Simulation summary

DFT (r2SCAN) gives VMnSb (vanadium manganese antimonide) (#129) a formation energy of -0.3 eV atom⁻¹.
DFT (r2SCAN) gives VMoCo2 (Fm-3m) a G of 68 GPa and a Young modulus of 185 GPa.
DFT (r2SCAN) predicts that Ta4VAs3P2 (P63/mmc) has a net spin moment of 0.0 Bohr magnetons per atom.
DFT (r2SCAN) predicts that NaPdH3 (sodium palladium hydride) (#221) has a formation energy of -0.3 eV atom⁻¹.
DFT-PBE gives Ag2CaZrO4 (silver calcium zirconium oxide) (#12) a net spin moment of 0.0 Bohr magnetons per atom.
hybrid DFT (HSE06) gives K2SiN2 (#72) a volume of 17 Å3/atom.
DFT (r2SCAN) predicts that La3Tl (Pm-3m) (no spin) has a bulk modulus of 40 GPa.
DFT (r2SCAN) gives B-site ordered inverse spinel nickel ferrite (#91) a formation energy of -1.6 eV atom⁻¹. Measurements on NiFe2O4 (trevorite, Fd-3m) find a formation enthalpy of -1070.5 kJ/mol (298 K).
DFT-PBE predicts that RbTbTe2 (R-3m) (remark: 4f moments left out) has a net spin moment of 0.0 Bohr magnetons per atom.
DFT-PBE gives BaEuTe4 (barium europium telluride) (#125) a ρ_calc of 6.13 g/cm³, a decomposition energy (negative if stable) of 13 meV atom⁻¹, a cohesive energy per atom of 3.42 eV atom⁻¹ and a N(EF) of 0.18 per eV per atom.
r²SCAN+rVV10 predicts that FeTh2S5 (C2/c) has a maximum local moment m_max of 3.38 μB, a magnetic polarization J of 0.00 T and an E(lowest non-FM order) − E(FM) of -64 meV per magnetic atom.
DFT-PBE gives intermetallic Pr2Zn3 (#71) a volume of 24 Å3/atom.
r²SCAN+rVV10 gives sodium iodate (NaIO3) (#9) a formation energy of -1.0 eV atom⁻¹. Measurements on NaIO3 (Pnma) find a formation enthalpy of -481.8 kJ/mol (298.15 K, National Bureau of Standards evaluation of thermochemical measurements).
hybrid DFT (HSE06) gives Be2H3NBr2 (#5) a theoretical VBM–CBM gap of 6.4 eV.
r²SCAN+rVV10 predicts that Ba2NI (R-3m) has a formation energy of -1.3 eV atom⁻¹.
DFT (r2SCAN) gives hexagonal diamond silicon (#194) a formation energy of 0.0 eV atom⁻¹.
DFT (r2SCAN) gives Cu2SiTe3 (C222) a net spin moment of 0.0 Bohr magnetons per atom.
DFT (r2SCAN) predicts that intermetallic NaTlIn (#186) has a volume of 27 Å3/atom.
r²SCAN+rVV10 predicts that BaFe4S5 (barium iron sulfide) (#74) has a ρ_calc of 4.12 g/cm³, a decomposition energy (negative if stable) of 46 meV atom⁻¹ and a cohesive energy per atom of 4.64 eV atom⁻¹.
r²SCAN+rVV10 predicts that TiClF3 (#12) has a net spin moment of 0.0 Bohr magnetons per atom.
DFT (r2SCAN) predicts that SrCdHf2O6 (strontium cadmium hafnium oxide) (#31) has a volume of 13 Å3/atom.
rev-vdW-DF2 predicts that LiGe2ICl4 (#5) has a formation energy of -1.1 eV atom⁻¹.
r²SCAN+D3 gives S2OF6C (#1) a volume of 15 Å3/atom.
DFT (r2SCAN) predicts that NaMgN (sodium magnesium nitride) (#198) has a net spin moment of 0.0 Bohr magnetons per atom.